Simulation summary

- monoclinic BiRuSe in P21/c, monoclinic: PET-OMat-S (machine-learned potential) formation energy -0.21 eV per atom
- trigonal ordered In2.5Al0.5P2Bi in P3m1, trigonal: DFT-PBEsol formation energy -0.07 eV per atom
- monoclinic Mg2O6SrW in C2/m, monoclinic: rev-vdW-DF2 (remark: doubtful: it includes the strain energy of another functional's geometry) formation energy -2.70 eV per atom
- loellingite As2Fe: DFT-r2SCAN formation energy -0.14 eV per atom [experiment: formation enthalpy = -86 kJ/mol (powder, high-temperature calorimetry by Stolyarova)]
- Ag2GaBTe3Se in P1: DFT-r2SCAN formation energy -0.15 eV per atom
- rhombohedral AsIn5N2Sb2 in R3m, rhombohedral: DFT-HSE06 formation energy 0.22 eV per atom
- BaZn in P4/mmm: DFT-PBEsol formation energy -0.13 eV per atom
- Ge2S3Te in P3m1: DFT-PBEsol (remark: doubtful: it includes the strain energy of another functional's geometry) formation energy -0.20 eV per atom
- tetragonal CoGa5La in P4/mmm, tetragonal: vdW-DF2 formation energy -0.30 eV per atom
- Y2Co2In in Immm: DFT-PBEsol formation energy -0.33 eV per atom
- orthorhombic CLa2Ru in Immm, orthorhombic: DFT-r2SCAN formation energy -0.27 eV per atom
- hexagonal BaP in P-6m2, hexagonal: DFT-PBEsol formation energy -0.98 eV per atom